Calculated properties

## ordered CuCl0.75Br0.25 (P4/mmm)
SevenNet-0 (machine-learned potential) results
volume: 17.1 Å³ per atom

## Al2B2N3As (Pmm2)
GGA-PBE results
mean electron mass: 0.33 electron masses

## Ga3AlAs4 (I-42m), +3% uniaxial strain along [100], other dimensions held
rev-vdW-DF2 results
mean electron mass: 0.03 electron masses

## LaGa2Al2 (I4/mmm)
SevenNet-0 (machine-learned potential) results
volume: 20.6 Å³ per atom

## K3BiMn2O6 (potassium bismuth manganese oxide) (Fddd)
PBE+U results
net moment: 0.00 μB per atom

## LiBiO3 (lithium bismuth oxide) (R-3c), +1% biaxial strain in the (0001) plane
GGA-PBE results
energy relative to the unstrained cell: 1.288 meV/atom
mean in-plane stress, positive in tension: 1.857 GPa

## ScIn3O6 (scandium indium oxide) (R3), +2% uniaxial strain along [11-20]
LDA results
energy relative to the unstrained cell: 2.925 meV/atom
uniaxial stress, positive in tension: 4.061 GPa

## In4AlAsSb4 (R-3m)
r²SCAN results
volume: 26.2 Å³ per atom

## ordered AgAl0.5Ga0.5Te2 (I-4)
LDA results
hole mass (harmonic mean over directions): 0.159 m_e

## L12 AgAu3 (Pm-3m)
EAM (force field) results
lowest optical phonon at the zone centre (negative if imaginary): 84.39 cm⁻¹

## Ir6Pt intermetallic (R-3m)
PET-OMat-S (machine-learned potential) results
volume: 14.7 Å³ per atom

## ordered PtGe0.5Si0.5 (Pmn2_1), +2.4% shear strain between [001] and [100]
PET-OMAD-S (machine-learned potential) results
energy relative to the unstrained cell: 2.377 meV/atom
shear stress: 2.081 GPa

## Pb3Si4Ge7 (Cm)
GGA-PBEsol results
volume: 25.1 Å³ per atom

## GeS, two-dimensional structure, +0.75% biaxial strain in its plane
GGA-PBE results
energy relative to the unstrained cell: 0.613 meV/atom
mean in-plane stress, positive in tension: 0.329 N/m

## SrPd2Sb2 (strontium palladium antimonide) (I4/mmm), at 8 GPa
LDA results
calculated band gap: 0.00 eV
measured: SrPd2Sb2 (ThCr2Si2 type, I4/mmm) at ambient pressure: band gap 0 eV (a metal, no gap)

## SnSi3C4 (P3m1)
GGA-PBE results
volume: 11.9 Å³ per atom

## ordered Si0.5Ge0.5 (Cm)
GGA-PBEsol results
volume: 21.4 Å³ per atom

## ordered Zr0.5Ti0.5SiO4 (P321), P321 order with 100% unlike pairs
GGA-PBEsol results
remark: doubtful: it includes the strain energy of another functional's geometry
energy relative to the P3 order: -0.011 meV/atom

## LaPd2Ge2 (lanthanum palladium germanide) (I4/mmm), at 8 GPa
LDA results
calculated band gap: 0.00 eV
measured: LaPd2Ge2 (I4/mmm) at ambient pressure: band gap 0 eV (a metal, no gap)

## ordered MgS0.5Te0.5 (P3m1), +2.4% biaxial strain in the (11-20) plane, other dimensions held
PBEsol0 results
calculated band gap: 2.70 eV

## Ni12LiAl3 intermetallic (P4/mmm)
LDA results
net moment: 0.17 μB per atom

## cubic perovskite CsSnI3, -1.6% uniaxial strain along [001]
PET-OMAD-S (machine-learned potential) results
volume: 45.2 Å³ per atom
measured: unstrained CsSnI3 (Pnma): volume 43.59 Å³/atom (300 K, diffraction)

## alpha-HfNBr, at 4 GPa
PBE0@PBE results
calculated band gap: 3.97 eV

## ZrReS3Te (P3m1), -1.2% biaxial strain in the (0001) plane
r²SCAN results
density of states within about 0.2 eV of the Fermi level: 0.868 states/eV per atom

## Li4CS6O (P31m)
PBE+D3 results
volume: 15.4 Å³ per atom

## TiAg3Al8 intermetallic (C222)
SCAN results
density of states within about 0.4 eV of the Fermi level: 0.407 states/eV per atom

## MoSSe (P-6m2), +2% biaxial strain in the (0001) plane, other dimensions held
GFN1-xTB (tight binding) results
remark: doubtful: it relaxed to a cell whose proportions differ from the given one's by over 8%; without LO-TO splitting
top optical phonon: 377 cm⁻¹
measured: MoSSe (Janus 2H-type monolayer, P3m1): highest zone-centre phonon 441 cm⁻¹ (monolayer, 298 K, Raman)

## ZrTaPtZn intermetallic (P4mm)
PET-MAD-S 1.6 (machine-learned potential) results
volume: 17.4 Å³ per atom

## Na2AgMnO3 (sodium silver manganese oxide) (P4_2/mnm)
r²SCAN results
net moment: 0.52 μB per atom

## ordered Hf0.875Zr0.125C (C2/m), at 5 GPa
PET-OMat-S (machine-learned potential) results
volume: 12.3 Å³ per atom

## RuTaTe4 (P2/m)
LAK results
density of states within about 0.2 eV of the Fermi level: 0.404 states/eV per atom

## 4H-SiC
GLLB-SC results
mean electron mass: 0.36 electron masses
measured: electron mass 0.36 m_e (4H, conductivity)